We ran DFT (PBEsol) on ordered NiPdGe₀.₅Si₁.₅ (#6) and found that its calculated band-gap energy is 0.0 eV.
We ran DFT (PBEsol) on a (010) slab of ordered Ga₀.₈Al₀.₂As₀.₈Sb₀.₂ (#8) (4.1 Å thick film) and found that its calculated band-gap energy is 1.5 eV.
When a (112̄0) slab of YAl₂Si₂ (#164) (6.3 Å thick film) is calculated with DFT (PBEsol), the calculated band-gap energy is 0.0 eV. Measurements on bulk YAl2Si2 (CaAl2Si2 type, P-3m1) find a band gap of 0 eV (a metal, no gap).
When a (010) slab of ZrVSe₄ (#7) (6.3 Å thick film) is calculated with r2SCAN meta-GGA (remark: doubtful: the gap is so narrow that the bands may be crossed or inverted), the calculated band-gap energy is 0.1 eV.
When eta2-AlCu (#12) is calculated with DFT (PBE), the calculated band-gap energy is 0.0 eV. Experimentally, it has a band gap of 0 eV (metallic, no gap).
When cubic BaSnO3 (Pm-3m) is calculated with HSE06@PBE, the calculated band-gap energy is 2.5 eV. Measurements on it find a band gap of 3.0 eV (perovskite, approximate).
We ran PBEsol+D3(BJ) on a (112̄0) slab of ordered Cd₀.₅Zn₀.₅S₀.₅Se₀.₅ (#160) (8.2 Å thick film) and found that its calculated band-gap energy is 1.6 eV. In the lab, Cd0.5Zn0.5S0.5Se0.5 (wurtzite, P63mc) shows a band gap of 2.45 eV (film, 300 K, optical transmission).
We ran DFT-LDA on AlIn2GaAs2P2 (Cmm2) and found that its calculated band-gap energy is 0.5 eV.